Calculated properties

As measured, unstrained Mn3Si (Fm-3m) has a volume of 11.71 Å³/atom (diffraction). We ran PET-OMat-S (machine-learned potential) on D03 trimanganese silicide (-3.6% uniaxial strain parallel to [001]) and found that its average volume per atom is 10.9 Å3/atom.
When Sr2CaIn2As4 [C2/m] is calculated with r²SCAN+D3(BJ), the enthalpy of formation is -1.02 eV/atom.
We ran hybrid DFT (HSE06) on ordered In₀.₅Al₁.₅NAs [Cm, No. 8] and found that its average volume per atom is 16.7 Å3/atom.
When CuI (sphalerite, F-43m) at ambient pressure is measured, the band gap is 3.06 eV (298 K). When gamma-copper(I) iodide (at 0.5 GPa) is calculated with hybrid DFT (HSE06), the theoretical bandgap is 2.76 eV.
We ran LDA+U on infinite-layer LaNiO₂ (-2.4% biaxial strain parallel to (001)) (remark: doubtful; without LO-TO splitting) and found that its top zone-centre optical mode is 651 cm^-1.
Experimentally, ZnCO3 (R-3c) has a thermal conductivity of 2.56 W/(m K) (smithsonite, 298 K) and a thermal conductivity of 3.31 W/(m K) (polycrystal, 99% dense, 308 K, measured on a machined disk). We ran DFT (r2SCAN) on calcite-type zinc carbonate and found that its lowest zone-centre optic mode frequency (negative when imaginary) is 153.7 cm^-1, its average lattice thermal conductivity at room temperature is 5.430 W m-1 K-1, its κ_lat ⊥ c at room temperature is 5.307 W m-1 K-1, its κ_L along the c axis at room temperature is 5.676 W m-1 K-1 and its orientation-averaged phonon thermal conductivity at room temperature for isotopically pure material is 5.516 W m-1 K-1.
When AlSiCN [P3m1, No. 156] ((0001) biaxial strain, ε_∥ = +2.4%, ε_⊥ = 0) is calculated with DFT (LDA), the static relative permittivity is 10.3.
We ran PET-MAD-S 1.6 (machine-learned potential) on SrCd2Bi2 [P-3m1] and found that its average volume per atom is 32.9 Å3/atom.
When MgAu₆In [P6̄m2, No. 187] is calculated with OFR2 (remark: doubtful), the DOS near E_F (about ±0.2 eV) is 0.292 states/eV per atom.
We ran MS0 on Sc₂ZrAl₆ [P6/mmm, No. 191] and found that its DOS near E_F (about ±0.2 eV) is 0.322 states/eV per atom.
We ran rev-vdW-DF2 on NbTe2IBr [P-1] and found that its average volume per atom is 31.8 Å3/atom.
When NaHS (sodium hydrosulfide) [P2₁/m, No. 11] is calculated with DFT (r2SCAN) (remark: without LO-TO splitting), the top zone-centre optical mode is 2635 cm^-1.
When Ca₂CdWO₆ [R3, No. 146] is calculated with DFT-PBEsol (remark: without LO-TO splitting), the top zone-centre optical mode is 788 cm^-1.
When Ta2V3Fe [R-3m] is calculated with PET-OMat-S (machine-learned potential), the elastic constant C44 is 88.73 GPa, the Hill-averaged Poisson ratio is 0.321, the polycrystalline longitudinal sound velocity is 5.382 km s⁻¹, the transverse wave speed c_T in a polycrystalline solid is 2.766 km s⁻¹ and the elastic Debye temperature θ_D is 377.5 K.
When ZrVB₄ [P6/mmm, No. 191] is calculated with DFT (r2SCAN), the DOS near E_F (about ±0.2 eV) is 0.304 states/eV per atom, the unscreened plasma energy averaged over polarisation directions is 5.809 eV, the unscreened plasma energy in the basal plane is 6.155 eV, the unscreened plasma frequency along c is 5.045 eV, the ρ_0λ averaged over transport directions is 9.262 10⁻¹⁶ Ω m² and the ρ_0λ within the basal plane is 8.317 10⁻¹⁶ Ω m².
When CdIn₂PbO₆ [R3̄, No. 148] is calculated with PET-MAD-S 1.6 (machine-learned potential) (remark: without LO-TO splitting), the top zone-centre optical mode is 614 cm^-1.